formula, space group, case, method, remark, computed direct band gap [eV], observed
Cs2NaScH6, -, "(110)-cut slab, ~9 Å thick", optB88-vdW, -, 2.695, -
(11-20) hexagonal Ca2Cu2AsSb surface, P-6m2, slab thickness = 8.6 Å, DFT-HSE06, -, 1.242, -
(110) cubic Fr2Se surface, Fm-3m, slab thickness = 6.0 Å, DFT-HSE06, -, 1.929, -
(11-20) trigonal MgCuAs surface, P3m1, slab thickness = 8.2 Å, DFT-HSE06, -, 0.651, -
monoclinic Ga3Al2As3Sb2, Cm, -, DFT-PBEsol, -, 0.606, -
orthorhombic Na2AgCl3, Immm, -, DFT-HSE06, -, 4.527, -
PdAg2F5, C2/c, "(110) surface, 9.6 Å film", DFT-PBEsol, -, 0.239, -
Ga6P5Sb, Cm, "(010) surface, 11.7 Å film", HISS, -, 1.601, -
baddeleyite-type TiO2, P21/c, "(010) surface, 7.3 Å film", SCAN, -, 2.292, "bulk TiO2 (anatase, I41/amd): smallest direct gap 3.5 eV"
(100) orthorhombic Ag2GeSTe2 surface, Cmc2_1, slab thickness = 13.0 Å, DFT-HSE06, -, 1.195, -
triclinic MgTiO3, P-1, -, sX-LDA, -, 5.324, MgTiO3 (R-3): band gap 3.7 eV (298 K)
(100) orthorhombic YMoN3 surface, Ama2, slab thickness = 5.6 Å, DFT-HSE06, -, 2.372, -
(11-20) rhombohedral CsBiSTe surface, R3m, slab thickness = 10.9 Å, sX-LDA, -, 1.583, -
(100) tetragonal Ba2YO3F surface, P4/nmm, slab thickness = 8.7 Å, HSE12s, -, 3.926, -
(010) monoclinic Cu2CdGeS3Se surface, Cm, slab thickness = 11.7 Å, DFT (LDA), -, 0.756, -
Cs2Zn2STe2, C2/m, -, HSEsol, -, 2.534, -
monoclinic In2Al3PAs4, Cm, -, DFT-HSE06, -, 1.824, -
(11-20) trigonal Cs2Y2S3Te surface, P3m1, slab thickness = 6.2 Å, HISS+SOC, -, 2.551, -
Mg2Pb3S4Se, R-3m, "(11-20) surface, 8.0 Å film", HSEsol, "doubtful: the cells may differ in a second way, such as a distortion that only some of them made, so their differences needn't come from the stated change", 2.369, -
monoclinic SnSe, P2_1/m, "freestanding sheet, 4-layer", DFT-r2SCAN, "doubtful: the cells may differ in a second way, such as a distortion that only some of them made, so their differences needn't come from the stated change", 1.043, "bulk SnSe (orthorhombic (GeS-type, Pnma)): smallest direct gap 1.07 eV (single crystal, 20 K, photoreflectance)"
(100) orthorhombic BeZn2Te3 surface, Imm2, slab thickness = 6.3 Å, PBEsol+D3, -, 2.099, -
orthorhombic RbHg2InTe4, I222, -, DFT-PBEsol, -, 1.286, -
BaMgO2, Pnma, "(001) surface, 6.0 Å film", vdW-DF, -, 3.031, -
LiPF6, Fm-3m, "(001) surface, 14.6 Å film", HISS, -, 11.38, -
(11-20) rhombohedral In3Ga2As2Sb3 surface, R3m, slab thickness = 8.8 Å, DFT-HSE06, -, 1.383, -
(100) tetragonal Pb5SSe3Te surface, I4mm, slab thickness = 6.5 Å, BLYP, -, 0.834, -
ZnPS3, P-1, -, HSE06+D3, -, 4.063, -
trigonal PbZnSeTe, P3m1, "freestanding sheet, 2-layer", HSEsol, -, 1.254, -
(11-20) rhombohedral Ca2NH surface, R-3m, slab thickness = 3.5 Å, DFT-HSE06, -, 2.112, -
(100) orthorhombic Mg2SSe surface, Pmmn, slab thickness = 3.8 Å, HSE06@PBE, -, 2.897, -
(101) tetragonal NaTlO2 surface, I4_1/amd, slab thickness = 12.8 Å, DFT-r2SCAN, -, 1.431, -
orthorhombic Pb2CdSe2Te, Immm, -, DFT-HSE06, -, 1.438, -